crystal	symmetry	system	functional	remark	result	experimental value
CoFe$_3$B$_2$	Fmm2	Mn atom occupying a Fe lattice site (next to 4 B, 3 Co and 8 Fe), 16.7% Mn doping, +1.6% biaxial strain in the (010) plane ({110} in the parent tetragonal cell)	LDA	-	electronic DOS in a window of about ±0.4 eV centered on the Fermi energy 0.943 states/eV per atom; spin polarization near the Fermi level 3.08 %; net spin magnetic moment per cell 10.24 μ_B; maximum atom-resolved spin moment 1.625 μ_B	-
ordered Hf$_{0.8}$Zr$_{0.2}$Se$_2$	C2/m	two-dimensional crystal, 2-layer-thick film	vdW-DF-C09	-	reciprocal of the direction-averaged inverse hole effective mass 0.177 m_0	-
PtNiAl3	P3m1	-	PBE	-	ΔH$_f$ -0.79 eV atom⁻¹	-
Si$_2$N$_2$O(110) surface	Cmc2$_1$	9.4-Å-thick slab	PBE	-	IP 6.67 eV	-
MoSi$_4$C$_5$	R3m	N atom occupying a C lattice site (site 1 of 5), dopant: N, 6.67%	PBE	doubtful: the average over energy may be far from the value at the Fermi level itself, and can even change the other way	electronic DOS in a window of about ±0.4 eV centered on the Fermi energy 0.204 states/eV per atom	-
TaAs$_2$	C2/m	neutral As vacancy (6-fold site), biaxial ε$_∥$ = -0.8% on (010), 36 atoms/cell	PBEsol	-	average outward relaxation of the first-neighbor shell around the defect -0.050 Å; largest host-atom relaxation distance 0.193 Å	-
ordered W$_{0.4}$Mo$_{0.6}$S$_{0.6}$Se$_{1.4}$	Cm	two-dimensional crystal, 2-layer-thick film	optB88-vdW	-	calculated band gap 1.16 eV	-
GaAlAs2	R3m	neutral As-on-Ga antisite (site 2 of 2), 32-atom cell	HSE06	-	calculated max. energy gap near E$_F$ 0.355 eV; calculated E$_{LUMO}$ − E$_{HOMO}$ 0.355 eV; net spin magnetic moment per cell 0.000 μ_B; maximum atom-resolved spin moment 0.000 μ_B	-
Rb$_2$FCl	P4/mbm	-	PBE	-	density ρ 3.227 g cm⁻³; mean NN distance 2.925 Å; length of lattice vector a 7.786 Å; unit cell dimension c 3.827 Å; avg. distance from Cl to its 14 NNs 3.625 Å	-
Ni$_2$ScSi$_2$(100) surface	I4/mmm	5.7-Å-thick slab	PBE	-	γ$_{surf}$ 1.89 J m-2	-
CuO	P42/mmc	(101) surface, 7.6 Å film	r2SCAN	-	mean NN distance 1.861 Å; slab thickness between the outermost nuclei 6.029 Å; minimum interatomic distance 1.829 Å	-
ordered K$_{0.5}$Na$_{0.5}$Ta$_{0.5}$Nb$_{0.5}$O$_3$	F$\bar{4}$3m	W atom occupying a Nb lattice site, 1-in-4 replacement	PBEsol	-	length of lattice vector a 7.920 Å; mean dopant-site bond length (CN = 6) 1.939 Å; relative variation of the volume per atom -0.562 %	-
TaBiBa$_2$O$_6$	I4/m	neutral Ba vacancy, relative to the pure elements, supercell of 30 atoms	BLYP	doubtful: it includes the strain energy of another functional's geometry	formation enthalpy 7.46 eV	-
Al$_6$P$_2$As$_3$Sb(010) surface	Cm	6.1-Å-thick slab	PBE	-	calculated min. direct gap 1.149 eV	-
Mg$_4$SO$_3$	Pm$\bar{3}$m	-	SevenNet-l3i5 (machine-learned potential)	-	volume per atom 11.4 A^3/atom	-
MoSi$_3$C$_4$(11$\bar{2}$0) surface	P3m1	6.2-Å-thick slab	r2SCAN+rVV10	-	electron affinity (EA) 4.88 eV	-
ordered In$_{0.6}$Ga$_{0.2}$Al$_{0.2}$As(11$\bar{2}$0) surface	R3m	6.3-Å-thick slab	PBE	-	electron affinity (EA) 4.50 eV	-
LiGeNO	Pca21	-	PBEsol	-	calculated band gap 3.43 eV	-
Pb2SSe	P4/mmm	-	PBEsol	-	volume per atom 27.1 A^3/atom	-
ordered PdGe$_{0.5}$Si$_{0.5}$(100) surface	Pmn2$_1$	6.9-Å-thick slab	PET-OMAD-S (machine-learned potential)	-	γ$_{surf}$ 1.38 J m-2	-
Lu$_3$YO$_6$	Cm	-	PBEsol	-	CBM effective mass 0.42 m_0	-
ordered GaP$_{0.5}$As$_{0.5}$	Cm	neutral P vacancy, biaxially strained by -0.75% in the (11$\bar{2}$0) plane ({110} in cubic notation), cell of 36 atoms, elemental reference states	MACE-MPA-0 (machine-learned potential)	-	formation enthalpy 2.38 eV	-
AlGa$_3$In$_2$AsP$_5$	Cm	-	GFN1-xTB (tight binding)	-	isotropic aggregate V$_S$ 2.834 km/s; Θ$_D$ (elastic) 329.9 K	-
PtSeS	-	two-dimensional crystal	GFN1-xTB (tight binding)	-	frequency of the highest optical mode at Γ in the computed cell 306.0 1/cm	-
Ni(111) surface	-	7.9-Å-thick slab	PBEsol	-	electronic DOS in a window of about ±0.2 eV centered on the Fermi energy 1.716 states/eV per atom; spin polarization near the Fermi level -80.64 %; maximum atom-resolved spin moment 0.644 μ_B	-
HfGeZrTiO$_8$	C2	neutral O vacancy (next to 1 Ti), supercell size: 24 atoms	PBE0	-	calculated max. energy gap near E$_F$ 2.981 eV; calculated E$_{LUMO}$ − E$_{HOMO}$ 2.358 eV	-
TaTiSi2	Cmmm	(100) surface, 7.1 Å film	PET-OMat-S (machine-learned potential)	-	γ$_{surf}$ 1.80 J m-2	-
TiMo6	C2/m	-	r2SCAN	-	electronic DOS in a window of about ±0.2 eV centered on the Fermi energy 0.575 states/eV per atom	-
CuAuSb$_2$	-	thin film exposing the (10$\bar{1}$0) face, around 11 Å in thickness	PBE	doubtful	electronic DOS in a window of about ±0.2 eV centered on the Fermi energy 0.313 states/eV per atom	-
gamma-InSe	-	two-dimensional crystal, 2-layer-thick film	HSE06@PBE	-	calculated min. direct gap 1.677 eV	bulk InSe (rhombohedral, R3m): smallest direct gap = 1.35 eV
α-SnSe	Pnma	two-dimensional crystal, 3-layer-thick film	HSE06	-	calculated min. direct gap 1.429 eV	bulk SnSe (orthorhombic layered, Pnma): smallest direct gap = 1.06 eV (single crystal, 300 K, spectroscopic ellipsometry)
cubic AlP	-	neutral interstitial H atom, supercell size: 54 atoms	PBEsol	-	largest host-atom relaxation distance 0.667 Å	-